## Cu$_{2}$SiTe$_{3}$ in #44, pressure: 2 GPa
mBEEF results
calculated band gap E$_{g}$: 0.0 eV

## Cd$_{2}$GeSe$_{4}$ in #121
DD-r²SCANH results
calculated band gap E$_{g}$: 2.6 eV

## Mo$_{2}$TiS$_{6}$ in #162
HSEsol results
calculated band gap E$_{g}$: 0.0 eV

## KTlBa$_{2}$Br$_{6}$ in #146
PBEsol results
calculated band gap E$_{g}$: 4.2 eV

## CaAgTeF in #129, -1% [001] uniaxial strain
DD-r²SCANH results
calculated band gap E$_{g}$: 2.6 eV

## MgHg$_{3}$Se$_{4}$ in #7, -1% [001] uniaxial strain
HSE06 results
calculated band gap E$_{g}$: 0.6 eV

## Sb$_{4}$S$_{3}$ in #166, ε$_{biax}$ = -1.5% in the (0001) plane, all other strains zero
rev-vdW-DF2 results
calculated band gap E$_{g}$: 0.0 eV

## Ti2FePd9 in P4/mmm, +1.5% shear strain between [001] and [100]
HSE12s results
calculated band gap E$_{g}$: 0.0 eV

## CuSiO3 in Pmma, -2.4% biaxial strain in the (001) plane, other dimensions held
LDA results
remark: not the ground state
calculated band gap E$_{g}$: 0.0 eV
expt.: unstrained CuSiO3 (dehydrated dioptase, R-3): band gap = 3.52 eV (powder, 300 K, UV-VIS reflectance)

## Ba$_{2}$SnGeO$_{6}$ in #123, +2.4% (001) biaxial strain
PBEsol results
calculated band gap E$_{g}$: 0.0 eV

## PdPtB in #43
HSE06 results
calculated band gap E$_{g}$: 0.0 eV

## GaAl5P4As2 in Cm, +2% biaxial strain in the (001) plane
GW (G0W0@PBE) results
calculated band gap E$_{g}$: 2.2 eV

## anti-ThCr2Si2-type Er$_{2}$BiO$_{2}$ in #139, pressure: 2.5 GPa
OFR2 results
calculated band gap E$_{g}$: 0.0 eV

## Y$_{8}$C$_{2}$BiPb$_{3}$ in #38, -0.8% (001) biaxial strain
HSE06 results
calculated band gap E$_{g}$: 0.0 eV

## V$_{3}$Nb$_{5}$ in #123, cell parameters taken from V$_{3}$Mo$_{5}$
r²SCAN results
calculated band gap E$_{g}$: 0.0 eV

## CsCdAlP$_{2}$ in #12
r²SCAN results
calculated band gap E$_{g}$: 1.4 eV

## C$_{4}$H$_{12}$Br$_{4}$FeAs in #216, +4.5% shear deformation between [001] and [110]
revPBE0 results
remark: doubtful: the step to a band edge, which was taken from another method's bands, may not hold here
calculated band gap E$_{g}$: 3.9 eV

## LaAu$_{4}$Cd$_{3}$ in #123, cell parameters taken from LaAu$_{4}$Al$_{3}$
HSE06 results
calculated band gap E$_{g}$: 0.0 eV

## TiNi$_{5}$Cu$_{2}$ in #139, -1.6% (001) biaxial strain
r²SCAN results
calculated band gap E$_{g}$: 0.0 eV

## lithium hexafluorostannate in #146
HSEsol results
calculated band gap E$_{g}$: 8.0 eV

## In4Al2NAs5 in P3m1, -1% biaxial strain in the (0001) plane
PBE0 results
remark: doubtful: the run may have ended in a false, metastable or unconverged electronic or spin state
calculated band gap E$_{g}$: 0.6 eV

## CrMoB4 in P6/mmm
HSE06 results
calculated band gap E$_{g}$: 0.0 eV

## Rb$_{3}$NbO$_{8}$ in #121
HSE06 results
calculated band gap E$_{g}$: 4.6 eV

## Y$_{4}$AuHg in #123
WC results
calculated band gap E$_{g}$: 0.0 eV

## Ba$_{3}$Sc$_{2}$Cr$_{2}$As$_{2}$O$_{5}$ in #139, -3% (100) biaxial strain
r²SCAN results
calculated band gap E$_{g}$: 0.0 eV

## Ta$_{5}$Fe$_{4}$Cu in #123
HSE06 results
calculated band gap E$_{g}$: 0.0 eV

## dimanganese trisulfide in #167, ε$_{biax}$ = -1.5% in the (0001) plane, all other strains zero
r²SCAN results
calculated band gap E$_{g}$: 0.0 eV

## ZrMoS$_{2}$Te$_{2}$ in #187, cell parameters taken from TiMoS$_{2}$Te$_{2}$
SCAN results
calculated band gap E$_{g}$: 0.0 eV

## delafossite CuGaO2 in R-3m, +2.25% shear strain between [1-100] and [0001]
evGW0@PBEsol results
calculated band gap E$_{g}$: 2.3 eV
expt.: unstrained CuGaO2 (R-3m): band gap = 2.55 eV (powder, optical absorption)

## YZnSn in #194, -0.5% (0001) biaxial strain
r²SCAN+D3(BJ) results
calculated band gap E$_{g}$: 0.0 eV

## LaLuAl$_{2}$O$_{6}$ in #164, pressure: 10 GPa
HSE06 results
calculated band gap E$_{g}$: 5.3 eV

## Co$_{4}$AgTi$_{5}$ in #123
r²SCAN results
calculated band gap E$_{g}$: 0.0 eV